Computed values

The (11-20) face of trigonal AlGaN<sub>2</sub> [No. 156] (7.8 Å thin film) was studied in DFT (LDA), where its ionization potential equals 5.9 eV.

trigonal Zn<sub>5</sub>MgO<sub>6</sub> [No. 157] was studied in MACE-MPA-0 (machine-learned potential), where its bulk modulus B<sub>0</sub> equals 129 GPa.

Within DFT-PBE, Zn substituting for Ga (site 4 of 5) in In2Ga5P7 [R3m] (6.67% Zn) is found to have a calculated largest eigenvalue gap in the neighborhood of the Fermi level of 0.745 eV and a calculated gap between the highest occupied and lowest unoccupied levels of 0.000 eV.

Within HSE06@PBE, HfZrO4 [P21/c] is found to have a calculated minimum direct band gap of 5.686 eV.

Neutral V<sub>Sb</sub> in rhombohedral GeSb<sub>2</sub>Te<sub>4</sub> [No. 166] (relative to the pure elements, supercell of 28 atoms) was studied in DFT (LDA) (remark: doubtful: it includes the strain energy of another functional's geometry), where its formation energy equals 0.9 eV.

rutile MoO2 [P42/mnm] was studied in DFT-PBEsol, where its unit-cell parameter a equals 4.616 Å, its unit cell dimension c equals 3.159 Å, its density equals 6.313 g/cm3, its average nearest-neighbor distance ⟨d<sub>NN</sub>⟩ equals 1.990 Å and its shortest interatomic distance equals 1.990 Å. When it is measured, a = 4.847, c = 2.814 Å (diffraction). When MoO2 (tugarinovite, P21/c) is measured, the density is 6.58 g/cm³ (calculated from X-ray cell).

Neutral N<sub>i</sub> in rhombohedral ZrGe<sub>5</sub>N<sub>8</sub> [No. 166] (supercell of 28 atoms) was studied in DFT (LDA), where its maximum atomic displacement in the host lattice equals 0.492 Å.

The (0001) face of α-quartz GeO<sub>2</sub> [No. 154] (15.2 Å thin film) was studied in DFT-PBE (remark: doubtful: it includes the strain energy of another functional's geometry), where its surface energy γ equals 0.7 J m-2.

Within DFT-r2SCAN, Al<sub>Mg</sub> in rhombohedral Ni<sub>3</sub>Mg<sub>3</sub>As<sub>4</sub> [No. 160] (1 in every 9 substituted) (remark: doubtful: it includes the strain energy of another functional's geometry) is found to have an energy of substitution of 0.7 eV.

A nanosheet of monoclinic ZrHfS<sub>4</sub> [No. 12] (number of layers: 2) was studied in DFT-PBEsol, where its ionization potential equals 6.4 eV.

tetragonal In<sub>2</sub>Tl<sub>2</sub>IClBr<sub>2</sub> [No. 99] was studied in MACE-MPA-0 (machine-learned potential), where its alloy formation enthalpy from the P4mm parent compounds TlInClBr and TlInIBr equals 9.269 meV/atom.

Neutral V<sub>H</sub> (site 2 of 2) in trigonal Mg<sub>3</sub>H<sub>4</sub>Se<sub>5</sub> [No. 164] (supercell of 36 atoms) was studied in PBE+D3(BJ), where its average outward relaxation of the first-neighbor shell around the defect equals -0.274 Å and its maximum atomic displacement in the host lattice equals 0.555 Å.

monoclinic Sn<sub>6</sub>Ge<sub>8</sub>SiC<sub>5</sub> [No. 6] was studied in DFT-PBEsol, where its mean separation ⟨d⟩ between silicon and its 4 closest neighbors equals 2.466 Å and its mean separation ⟨d⟩ between carbon and its 4 closest neighbors equals 2.239 Å.

As<sub>Se</sub> (site 2 of 3) in trigonal W<sub>2</sub>SSe<sub>3</sub> [No. 156] (1 in every 12 substituted) was studied in GFN1-xTB (tight binding) (remark: doubtful: it relaxed to a cell whose proportions differ from the given one's by over 8%), where its calculated largest eigenvalue gap in the neighborhood of the Fermi level equals 0.591 eV and its calculated gap between the highest occupied and lowest unoccupied levels equals 0.000 eV.

Within PBE+D3(BJ), a nanosheet of rhombohedral SbBr<sub>3</sub> [No. 148] (1 layer thick) is found to have an EA of 4.2 eV.

Within MACE-MPA-0 (machine-learned potential), monoclinic Al<sub>3</sub>Cu<sub>4</sub>AgPt<sub>2</sub> [No. 8] is found to have a softest optical mode frequency at q = 0 (negative if unstable) of 66.41 cm-1.